When CsF5 (P63/mmc) is calculated with r²SCAN shifted to the HSE06 gap, the Abbe number is 19.
We ran DD-RSH-CAM on Nb on Ti's site in karrooite (MgTi2O5) (Cmcm) (remark: further charges may be stable) and found that its transition level below conduction band (+1/0) is 0.90 eV.
When monoclinic K2NpSnCl8 (P2/m, no. 10) is calculated with r²SCAN+rVV10, the calculated least direct gap is 1.00 eV.
When a chlorine atom occupying an oxygen lattice site in orthorhombic BaNb2O6 (barium metaniobate) (Pbam, no. 55) (Wyckoff site 4h, x = 0.2, y = 0.54, z = 0.5, growth conditions giving the lowest defect formation energy) is calculated with r²SCAN with HSE06 band edges (remark: further charges may be stable), the formation energy with Fermi level at valence band top (charge +1) is -1.50 eV and the formation energy with Fermi level at valence band top (charge 0) is 2.15 eV.
We ran r²SCAN with HSE06 band edges on Cr on a Cd2SeTe(001) substrate (remark: this method failed a lab check: a barrier's change between two contacts on one III–V crystal; this method failed a lab check: a barrier's change between two nitrides or other such compounds on Si or Ge) and found that its electron barrier is -0.32 eV and its hole barrier is 1.41 eV.
We ran DFT-r2SCAN on orthorhombic HfZr2IrAu2Al3 (Amm2, no. 38) and found that its field gradient's asymmetry (Hf) is 0.35.
We ran DFT-r2SCAN on orthorhombic strontium zirconium oxide (Pnma, no. 62) and found that its electron polaron mass is 1.4 m_e.
When La2O2(O2) (C2/m) is calculated with GW (G₀W₀@r²SCAN), the calculated least direct gap is 5.87 eV, the calculated band gap with spin-orbit coupling is 5.77 eV and the calculated least direct gap with spin-orbit coupling is 5.88 eV.
We ran r²SCAN+SOC on holes in Bi4Se5S (C2/m) (remark: The undoped crystal's own electrons and holes change the coefficient by 10 μV/K or more up to 10²⁰ per cm³ at 300 K, up to 10²¹ at 600 K and up to 10²¹ at 900 K, and the second set's often at heavier doping and lower temperature too. Those values, of which some even have their sign reversed, hang on the overlap, and on giving electrons and holes the same relaxation time. r2SCAN can close a real gap. HSE06 gives these bands a gap of 0.07 eV) and found that its Seebeck coefficient at 300 K (doping 1e+19 per cm³) is -7 μV/K.
We ran r²SCAN+SOC on orthorhombic Fe5Ni6Rh (Cmmm, no. 65) and found that its orbital moments (spins along b, Rh) is 0.058 μB and its orbital moments (spins along c, Rh) is 0.058 μB.
When the β-Zr2N2S(0001)/rhombohedral GeSb2Te4(0001) heterojunction is calculated with r²SCAN+rVV10 with HSE06 band edges (remark: this method missed its lab check), the conduction offset (film less substrate) is 0.43 eV.
We ran r²SCAN+SOC on p-type conduction in monoclinic Bi4Te3Se3 (Cm, no. 8) (remark: The undoped crystal's own electrons and holes change the coefficient by 10 μV/K or more up to 10¹⁸ per cm³ at 300 K, up to 10¹⁹ at 600 K and up to 10²⁰ at 900 K, and the second set's often at heavier doping and lower temperature too. Those values, of which some even have their sign reversed, hang on the gap, and on giving electrons and holes the same relaxation time. r2SCAN usually makes a gap too narrow. HSE06 gives these bands a gap of 0.21 eV) and found that its Seebeck coefficient at 300 K (doping 1e+21 per cm³) is 28 μV/K.
When hexagonal ZrAuZn4 (P6/mmm, no. 191) is calculated with DFT-r2SCAN, the quadrupole coupling size (Au) is 280 MHz and the highest NQR line (Au) is 140 MHz.
We ran DFT-r2SCAN on orthorhombic SrPtAu (Imma, no. 74) and found that its field gradient Vzz (Au) is -30.4 ×10²¹ V/m², its field gradient's asymmetry (Au) is 0.24, its quadrupole coupling size (Au) is 402 MHz and its highest NQR line (Au) is 203 MHz.
We ran DFT-r2SCAN on triclinic Ba2PbOsO6 (P-1, no. 2) and found that its field gradient's asymmetry (Pb) is 0.71.
When tetragonal Zr6AuAl (P4/mmm, no. 123) is calculated with DFT-r2SCAN, the field gradient Vzz (Au) is 1.02 ×10²¹ V/m², the field gradient's asymmetry (Au) is 0.00, the quadrupole coupling size (Au) is 13.5 MHz and the highest NQR line (Au) is 6.77 MHz.
When Ba2Sr2Bi2S (I4/mmm) is calculated with HSE06+SOC, the undoped Seebeck coefficient (600 K) is -51 μV/K and the undoped Seebeck coefficient (900 K) is -46 μV/K.
When electron carriers in monoclinic LiYSiO4 (P21/c, no. 14) is calculated with r²SCAN+SOC, the Seebeck coefficient at 600 K (doping 1e+21 per cm³) is -32 μV/K.
In experiments on ThOSe (P4/nmm), the band gap is 1.65 eV (single crystal, single-crystal optical absorption). When tetragonal ThOSe (thorium oxyselenide) (P4/nmm, no. 129) (structure relaxed at the r²SCAN level) is calculated with G₀W₀@r²SCAN, plus r²SCAN's shift by spin-orbit coupling, the calculated least direct gap is 1.76 eV.
We ran r²SCAN+SOC on Ir2MnGa (P4/mmm) and found that its orbital moments (spins along b, Ir) is -0.020 μB, its orbital moments (spins along b, Mn) is 0.066 μB, its orbital moments (spins along c, Ir) is -0.028 μB and its orbital moments (spins along c, Mn) is 0.066 μB.
When monoclinic CoIrS4 (P21/c, no. 14) is calculated with DFT-r2SCAN, the quadrupole coupling size (Ir) is 128 MHz and the highest NQR line (Ir) is 66.2 MHz.
We ran r²SCAN with HSE06 band edges on La on Ba's site in BaPdTeO6 (P312) (remark: further charges may be stable) and found that its transition level above valence band (+1/0) is 2.27 eV and its transition level below conduction band (+1/0) is 1.05 eV.
We ran DFT-r2SCAN on rhombohedral Mg2Ir3Ge (R-3m, no. 166) and found that its elastic constant (C11) is 299 GPa, its elastic constant (C12) is 143 GPa, its elastic constant (C13) is 116 GPa, its elastic constant (C33) is 310 GPa, its elastic constant (C44) is 58.4 GPa and its elastic constant (C14) is 23.1 GPa.
When monoclinic K2NpSnBr8 (P2/m, no. 10) is calculated with r²SCAN+rVV10, the site moments (Np) is 2.99 μB.
When an antimony atom occupying a germanium lattice site in monoclinic Cu2CdGeSe3S (Cm, no. 8) is calculated with DFT-HSE06, the transition level above valence band (+1/0) is 0.78 eV and the transition level below conduction band (+1/0) is 0.24 eV.
We ran DFT-r2SCAN on HfZr on a SiO2 substrate (remark: a learned potential made the glass; the effective work function missed its lab check) and found that its unrelaxed work of separation is 2.225 J/m².
When hexagonal Mn3Pd2Au3 (P-62m, no. 189) is calculated with r²SCAN+SOC, the orbital moments (spins along [0.91 1 0], Mn) is 0.007 μB and the orbital moments (spins along [4 −3 0], Mn) is 0.008 μB.
When orthorhombic Ti2AuGa (Cmmm, no. 65) is calculated with DFT-r2SCAN, the field gradient Vzz (Au) is -16.0 ×10²¹ V/m² and the field gradient's asymmetry (Au) is 0.28.
We ran r²SCAN+rVV10 on tetragonal Cs2IrBrCl5 (I4mm, no. 107) and found that its field gradient Vzz (Cs) is 1.66 ×10²¹ V/m², its field gradient's asymmetry (Cs) is 0.68, its quadrupole coupling size (Cs) is 0.137 MHz, its highest NQR line (Cs) is 0.028 MHz, its field gradient Vzz (Ir) is 34.5 ×10²¹ V/m² and its field gradient's asymmetry (Ir) is 0.40.
We ran DFT-r2SCAN on tetragonal LaTiIr2Al (I-4m2, no. 119) and found that its field gradient Vzz (Ir) is -30.8 ×10²¹ V/m², its field gradient's asymmetry (Ir) is 0.81, its quadrupole coupling size (Ir) is 607 MHz and its highest NQR line (Ir) is 335 MHz.
When holes in In2TiO5 (Pnma) is calculated with r²SCAN+SOC (remark: The holes are so heavy that they may hop rather than move in bands, which the calculation assumes), the highest power factor over relaxation time (300 K) is 18 ×10¹⁰ W/(m K² s), the highest power factor over relaxation time (600 K) is 22 ×10¹⁰ W/(m K² s) and the highest power factor over relaxation time (900 K) is 24 ×10¹⁰ W/(m K² s).
When monoclinic Yb2CuOsO6 (C2/m, no. 12) is calculated with r²SCAN+U, the mean Bader basin volume (Yb) is 13.3 Å³, the mean Bader basin volume (Cu) is 10.0 Å³, the mean Bader basin volume (Os) is 10.7 Å³ and the mean Bader basin volume (O) is 12.0 Å³.